Benchmark for triclinic EuBO3

Volume
- expt.: 11.64 Å³/atom (diffraction)
- calculated, r²SCAN: 11.84 Å³/atom